Simulation summary

At the LDA level, Sb2As2Te3 (Pm, No. 6) (at a pressure of 6 GPa) (remark: doubtful) shows a mean density of states in a window of roughly ±0.4 eV centred on E_F of 0.221 states/eV per atom. According to GFN1-xTB (tight binding), Nb2MoWS6Se2 (P1) has a volume of 17 Å³/atom. At the LAK level, MnNi6Ga (P4/mmm) (-2.4% uniaxial strain along [001]) shows a net spin moment of 0.9 Bohr magnetons per atom. At the HSE06 level, LaGa2 (Fd-3m, No. 227) shows a volume of 22 Å³/atom. In experiments on LaGa2 (P6/mmm), the volume is 23.72 Å³/atom (293 K, diffraction). According to PBEsol, Nb2Ta3Mo4 (P-3m1, No. 164) has a ΔE_f of -0.1 eV atom⁻¹. At the r2SCAN level, Ag5Co2S4Br (Imm2, No. 44) (remark: doubtful: it includes the strain energy of another functional's geometry) shows a ΔE_f of -0.2 eV atom⁻¹. At the MS1 level, Zr3In (P6_3/mmc, No. 194) shows a volume of 22 Å³/atom. As measured, Zr3In (Pm-3m) has a volume of 22.18 Å³/atom (diffraction). At the PET-OMat-S (machine-learned potential) level, AlHfTi2N4 (P2/m, No. 10) shows a ΔE_f of -1.6 eV atom⁻¹. According to mBEEF, TaCr3S8 (R-3m, No. 166) (magnetic ordering: UUD) has a net spin moment of 0.2 Bohr magnetons per atom. At the HSE06+BSE level, Al3AuO6 (P-1, No. 2) (at a pressure of 2 GPa) shows an electron–hole binding energy of the lowest direct excitonic state of 1.663 eV and a photon energy of the first optically allowed exciton resonance of 2.902 eV. According to PET-OMat-S (machine-learned potential), TiS2 (C2/m, No. 12) (remark: doubtful: it includes the strain energy of another functional's geometry) has a ΔE_f of -1.1 eV atom⁻¹. As measured, TiS2 (hexagonal, P-3m1) has a formation enthalpy of -407.1 kJ/mol, or -1.406 eV/atom (298 K). At the EV93 level, Fe2AgGa3 (P4/mmm, No. 123) (ferromagnetic (100) planes stacked antiferromagnetically) shows a net spin moment of 0.0 Bohr magnetons per atom.